DFT results

Boltzmann equation in PET-MAD, on a structure that the potential relaxed and DFT didn't run on ScAlO₃ in R3m, temperature: 300 finished: relative coherence contribution to the lattice thermal conductivity at room temperature (BTE, machine-learned potential) = 2 %, 4-phonon scattering normalised by total scattering for heat-transporting modes at room temperature (phonon Boltzmann equation, MLFF) = 5 %, phonon mean free path at which the normalized cumulative κ_L reaches 0.5 (BTE with an MLFF, T = 300 K) = 59.3 nm
r²SCAN, from the optical spectrum run on AcB₆ in Im3̄m finished: free-carrier plasma energy = 6.97 eV
DFT (r2SCAN) run on Ba2ScF7 in Immm finished: mass density = 5.12 g/cm³, decomposition energy (negative if stable) = 127 meV atom⁻¹, crystal binding energy relative to isolated atoms = 5.56 eV/atom
DFT (r2SCAN) run on Mn₅C₂ in C2/c, spin-unpolarized finished: mass density = 8.07 g/cm³, crystal binding energy relative to isolated atoms = 4.23 eV/atom, electronic density of states at the Fermi level N(E_F) = 0.981 per eV per atom [experiment: Mn5C2 (C2/c): density = 7.36 g/cm³ (X-ray)]
r²SCAN+U+rVV10 run on BaNiO₂ in Cmcm finished: V/N = 15.4 A^3/atom [experiment: volume = 15.58 Å³/atom (diffraction)]
r²SCAN+rVV10 run on Rb₂AgScF₆ in Fm3̄m finished: magnetization M = 0.00 Bohr magnetons per atom
BEEF-vdW run on Sr2CaC3S in P21 finished: mass density = 3.33 g/cm³
r²SCAN+rVV10 run on LaCl₂ in I4/mmm finished: E_f = -2.52 eV/atom
DFT (r2SCAN) run on kesterite Cu₂CdGeS₄ in I4̄ finished: mass density = 4.61 g/cm³, decomposition energy (negative if stable) = 14 meV atom⁻¹, crystal binding energy relative to isolated atoms = 3.56 eV/atom [experiment: Cu2CdGeS4 (orthorhombic, Pmn21): density = 4.6 g/cm³ (from X-ray cell)]
r²SCAN+D4 run on Nb4Te2O13(TeO3) in P21 finished: E_f = -2.16 eV/atom
linear response in PBEsol run on AuBe5-type ZrCu₅ finished: EPC constant λ = 0.47
DFT (r2SCAN) run on RbAu5 in P6/mmm finished: width of the photon-energy interval showing hyperbolic behaviour = 0.31 eV, metric chroma (C*) = 7, perceptual lightness L* = 78, colour coordinate a* = -5, CIE b* = 5, lowest of the three principal plasma energies = 4.61 eV